As measured, MoS2 (R3m) has a volume of 17.61 Å³/atom (diffraction). With r²SCAN+rVV10, we obtain for 3R-molybdenum(IV) sulfide (space group R3m) a volume per atom of 18 Å^3/atom.
Calculations on AgPd₂Mg (space group P4/mmm) with PBEsol yield a volume per atom of 15 Å^3/atom.
Calculations on Cu₃CoSc₄ (space group P4/mmm) (-3.6% biaxial strain parallel to (001)) with LDA yield a computed Eg of 0.0 eV.
Calculations on In4NSb3 (space group R3m) with HSE06 yield a density of states within about 0.2 eV of the Fermi energy of 0.123 states/eV per atom.
Calculations on Ni4Au2Ag3 (space group C2/m) with HSE06 yield a net spin moment of 0.4 μB per atom.
With rMGGAC, we obtain for Hg₃BeS₄ (space group P-43m) a hole conductivity effective mass (directional harmonic mean) of 0.953 m_0 and a median energy of optical transitions of 6.052 eV.
With PBEsol, we obtain for Ga₃LaMg₄ (space group P4/mmm) a B0 of 54 GPa.
Calculations on manganese mononitride (space group I4/mmm) with PET-OMat-S (machine-learned potential) yield a G_VRH of 158.1 GPa, a VRH Young's modulus of 342.7 GPa, a Poisson's ratio from the Hill-averaged bulk and shear moduli of 0.084, a longitudinal acoustic velocity (polycrystalline average) of 7.139 km s⁻¹, a transverse acoustic velocity vT in polycrystalline form of 4.811 km s⁻¹ and a Debye characteristic temperature from elastic data of 769.7 K.
Calculations on AlFe₂Ti (space group P4/mmm) with rVV10 yield a volume per atom of 12 Å^3/atom.
Calculations on InMnVF6 (space group P-31c) with HSE06 yield a net spin moment of 0.8 μB per atom.
With r²SCAN+D3(BJ), we obtain for calcium fluorotitanate (space group R-3m) a volume per atom of 12 Å^3/atom.
With SCAN+rVV10, we obtain for NaYGe₂S₄ (space group P2/m) (remark: doubtful) an electron effective mass of 0.60 m_0.
With HSE06, we obtain for RhBaSO₆ (space group P312) (sheared by +2.25% between the [0001] and [11-20] axes) (remark: doubtful: the cells may differ in a second way, such as a distortion that only some of them made, so their differences needn't come from the stated change) a computed Eg of 1.5 eV.
Calculations on Ag₂Ni₄Mg₅Li₇ (space group Cm) (+0.5% biaxial strain parallel to (001)) with r2SCAN yield a volume per atom of 15 Å^3/atom.
With r²SCAN-L, we obtain for Pt₂Pu₂Ge (space group P4/mbm) (remark: not the ground state) a density of states within about 0.2 eV of the Fermi energy of 1.467 states/eV per atom, a spin polarisation of the electronic states near the Fermi level of 72.78 % and a largest local magnetic moment (spin contribution) of 4.920 μ_B.
Calculations on Ga₂Co₂Se₅ (space group P-3m1) (at 1.5 GPa) with HSE06 yield a spin polarisation of the electronic states near the Fermi level of 100 % and a largest local magnetic moment (spin contribution) of 1.392 μ_B.